1. RbBaP in P4/nmm, No. 129: r²SCAN+rVV10 density 3.47 g/cm³, cohesive energy 3.02 eV/atom
2. AlRhB2O6 in R-3, temperature: 300: Boltzmann equation in PET-MAD, on a structure that the potential relaxed and DFT didn't share of the lattice thermal conductivity that is tunnelling between modes at 300 K by the Boltzmann equation in a learned potential 1 %, share of the heat-carrying phonons' scattering that is by four-phonon collisions at 300 K by the Boltzmann equation in a learned potential 2 %, free path beyond which half of the heat is carried at 300 K by the Boltzmann equation in a learned potential 94.7 nm, lattice thermal conductivity along a at 300 K by the Boltzmann equation in a learned potential 44.17 W/(m K), lattice thermal conductivity along b at 300 K by the Boltzmann equation in a learned potential 44.17 W/(m K), lattice thermal conductivity along c at 300 K by the Boltzmann equation in a learned potential 31.81 W/(m K)
3. CrB-type scandium monosilicide: GGA-PBEsol phonon-limited resistivity at 300 K along the best direction 8.58 μΩ cm, ratio of the highest to the lowest resistivity by direction 5.23, phonon-limited resistivity at 77 K by Ziman's formula 1.42 μΩ cm, rise of the phonon-limited resistivity with temperature at 300 K 0.41 % per K, Drude lifetime of the electrons at 300 K 18.2 fs, plasma energy in PBEsol 3.94 eV
4. MoO3·H2O in P21, No. 4: r²SCAN energy of formation -1.63 eV per atom [experimental value: H2MoO4 (phase not stated): formation enthalpy = -250 kcal/mol (298 K)]
5. NbCr2Al in P42/mmc, No. 131: GGA-PBEsol density 6.81 g/cm³, states at Fermi level 0.62 per eV per atom
6. rocksalt lanthanum monosulfide: r²SCAN+rVV10 energy of formation -2.47 eV per atom [experimental value: formation enthalpy = -456 kJ/mol (298 K)]
7. Li4SrP2 in R-3m, temperature: 600, bands: hse06, doping: 20: r²SCAN's bands fitted to HSE06's (with spin-orbit coupling) band gap of the bands used, in HSE06 with spin-orbit coupling, negative for an overlap 1.63 eV
8. ErYbMg2 in P4/mmm, No. 123: r²SCAN density 5.90 g/cm³, states at Fermi level 1.17 per eV per atom
9. Na3PO4 (tribasic sodium phosphate) in Pnma, No. 62: r²SCAN+rVV10 net moment 0.00 μB per atom
10. RbInI2 in P4/mmm: r²SCAN+rVV10 volume 38.8 Å³ per atom
11. CaPb4(PO4)3(OH) in P3, No. 143: r²SCAN volume 13.9 Å³ per atom
12. Ca3PdPt2Cd3 in P-62m: r²SCAN resistivity at 300 K 10.9 μΩ cm
13. Cs2OsWO8 in I-42m, No. 121: r²SCAN (remark: without LO-TO splitting) top optical phonon 1010 cm⁻¹
14. SbSiTe3 in R-3: r²SCAN+rVV10 density 5.46 g/cm³, energy above competing phases -37 meV/atom, cohesive energy 3.16 eV/atom
15. V2MoRh9 in R3m, No. 160: r²SCAN density 11.40 g/cm³, energy above competing phases 6 meV/atom, cohesive energy 5.69 eV/atom, states at Fermi level 0.60 per eV per atom
16. Cs2PO3 in C2/m, No. 12: r²SCAN electronic permittivity 2.57, lowest optical vibration at Γ 31 cm⁻¹, highest vibration at Γ, with the longitudinal shift 1097 cm⁻¹
17. Ca2Mg2In in I4/mmm, No. 139: r²SCAN share of sunlight that a flat surface absorbs 26 %, plasmonic quality −ε1/ε2 at 532 nm 1.62, reflectance at 532 nm 76 %, transmittance of daylight through a film 10 nm thick 35 %, contrast of the reflectance between polarisations at 532 nm 2 points
18. Na2P2O3S3 in P1, No. 1, gap: G0W0: the Bethe-Salpeter equation (on r²SCAN's bands, from G0W0's gap) calculated photon energy of the first bright exciton (counted from G0W0's gap) 5.40 eV
19. Li3Sc(BO3)2 in P1: HSE static permittivity 10.9
20. K4CdP2 in R-3m, No. 166: r²SCAN+rVV10 calculated Kane energy of the transition across the least direct gap 0.00 eV
21. K2Pd5Se6 in R-3m, No. 166: r²SCAN net moment 0.00 μB per atom
22. Sb2SiO5 in C2/c, No. 15: GGA-PBEsol (remark: without LO-TO splitting) top optical phonon 1032 cm⁻¹
23. ThSn2O6 in C2/m, No. 12: r²SCAN volume 14.5 Å³ per atom
24. LiBeSi2P in P3m1, No. 156: HSE calculated band gap 1.31 eV
25. ZnSe (zinc(II) selenide): r²SCAN shear modulus 30 GPa, Young's modulus 78 GPa [experimental value: shear modulus = 29.1 GPa, Young's modulus = 70.3 GPa]
26. cubic mercury(II) fluoride: optB86b-vdW net moment 0.00 μB per atom
27. K2LiCoCl6 in P-3m1, No. 164: HSE calculated band gap 3.30 eV
28. wurtzite zinc(II) sulfide in P63mc, No. 186: r²SCAN volume 19.6 Å³ per atom [experimental value: volume = 19.81 Å³/atom (diffraction)]
29. CaNbAsSe in P63mc, No. 186: a calculation of effective masses (r²SCAN on HSE06's structure, without spin-orbit coupling) hole mass in the lightest direction 0.35 mₑ, hole mass in the heaviest direction 0.35 mₑ, holes' distance to the next band at their edge 1.33 eV, electrons' least distance to the next band, among the states near their edge 0.35 eV, holes' least distance to the next band, among the states near their edge 0.92 eV, mean mass of the heavier carrier in r2SCAN 0.92 mₑ
30. O4-type lithium cobaltate: r²SCAN density 4.90 g/cm³, energy above competing phases 40 meV/atom, cohesive energy 4.71 eV/atom [experimental value: LiCoO2 (R-3m): density = 5.1 g/cm³]
31. YP5 in P21/m: an independent-particle absorption spectrum (r²SCAN, shifted to G0W0's gap) absorption coefficient at 1064 nm 0.00 per μm, birefringence at 1064 nm 0.219, refractive index at 1064 nm 3.45, calculated height of the onset of absorption above the band gap 0.62 eV
32. Sn2Ta2O7 in I41md, No. 109: r²SCAN with independent particles and HSE06's gap, where absorption reaches 1 per μm (remark: by direct transitions alone, 0.16 eV above the indirect gap) photon energy at which absorption reaches 1 per μm 2.74 eV